formula & symmetry & method & mean atomic volume [A^3/atom] & observed \\
\hline
rhombohedral Li$_2$O$_6$SbTa & R-3 & PBE & 11 & - \\
monoclinic Al$_2$As$_2$GaInSb$_2$ & Pm & PBEsol & 27 & - \\
Cu3Au-type Cu$_3$Pd & - & PBE & 13 & volume = 12.56 Å³/atom (diffraction) \\
TaFe & Pm-3m & EAM (force field) & 14 & - \\
orthorhombic Al$_2$As$_2$GaP & Imm2 & PET-OMat-S (machine-learned potential) & 23 & - \\
rock-salt HfC & Fm-3m & LDA & 12 & - \\
hexagonal close-packed Ti & - & PBE & 17 & volume = 17.66 Å³/atom (diffraction) \\
trigonal MgNb$_2$O$_9$PbSr$_2$ & P-3m1 & MACE-MPA-0 (machine-learned potential) & 13 & - \\